Simulation summary

* SnSi3Se8 (space group Pmmm): GGA-PBEsol density 5.105 g/cm³, mean NN distance 2.459 Å, cell length a 3.684 Å, unit-cell parameter b 8.571 Å, c 8.600 Å, mean distance between the Se site and its first-shell neighbors 2.495 Å
* MgPdTe4 (space group P21/c), +1% biaxial strain in the (010) plane, other dimensions held: GGA-PBEsol mean NN distance 2.745 Å, shortest bond length from Te to its first coordination sphere 2.681 Å, first-shell Te bond distance (max.) 3.017 Å
* NbMoCN (space group P3m1): PET-MAD-S 1.6 (machine-learned potential) (remark: without LO-TO splitting) highest Γ-point phonon frequency 694 cm⁻¹
* low-temperature 2H-BaMnO3, -0.5% uniaxial strain along [0001]: MACE-MPA-0 (machine-learned potential) ΔE vs. the undeformed cell 0.245 meV/atom, longitudinal stress in uniaxial tension (+) or compression (−) -1.077 GPa
* Fe5Co2Pt2Ni (space group P4/mmm), +2% uniaxial strain along [110], other dimensions held: GGA-PBEsol magnetic moment 1.8 μB/atom
* RuNi (space group P4/mmm): r2SCAN+rVV10 density of states within about 0.2 eV of the Fermi energy 1.203 states/eV per atom, Fermi velocity averaged over the Fermi surface 4.127 10⁵ m/s
* CaPd2As2 (space group I4/mmm), +3% biaxial strain in the (001) plane, other dimensions held: LDA density of states within about 0.2 eV of the Fermi energy 0.390 states/eV per atom
* Sn4S3Se (space group Imm2): GGA-PBE computed Eg 0.3 eV [measured: SnS0.75Se0.25 (alloy, orthorhombic, Pnma): smallest direct gap 1.2 eV (film, UV-Vis transmission)]
* A15 Nb3Sb, +2% biaxial strain in the (111) plane: GGA-PBEsol density of states within about 0.2 eV of the Fermi energy 0.595 states/eV per atom, ΔE vs. the undeformed cell 12.47 meV/atom, mean in-plane stress (negative in compression) 5.419 GPa
* Zr7Co6 (space group R-3m), on the lattice of Nb7Co6: GGA-PBE density of states within about 0.4 eV of the Fermi energy 0.911 states/eV per atom
* NaMgPt4 (space group P-6): LAK (remark: doubtful: it includes the strain energy of another functional's geometry) formation enthalpy -0.4 eV/atom
* TiSi (space group Cmmm), -1% uniaxial strain along [001]: GGA-PBEsol wavenumber of the lowest-lying optical phonon at the Brillouin zone centre (negative if imaginary) 155.7 cm⁻¹
* Sn5C3 (space group P-43m): vdW-DF-C09 density of states within about 0.2 eV of the Fermi energy 0.237 states/eV per atom
* rhombohedral LiNbO3 (space group R3c), started as R3c: GGA-PBEsol wavenumber of the lowest-lying optical phonon at the Brillouin zone centre (negative if imaginary) 149.0 cm⁻¹, average high-frequency dielectric constant 5.482, direction-averaged n(0) 2.341, refractive index difference ne − no -0.036 [measured: electronic permittivity 4.5 (single crystal, at 1060 nm, square of refractive index at 1.06 um), refractive index 2.3 (at 515 nm), size of the birefringence 0.09 (single crystal, at 589 nm)]
* HfNb2Si6 (space group C222): GGA-PBEsol density of states within about 0.2 eV of the Fermi energy 0.230 states/eV per atom
* SrTmCrO4 (space group P21/c): PBE+U formation enthalpy -3.2 eV/atom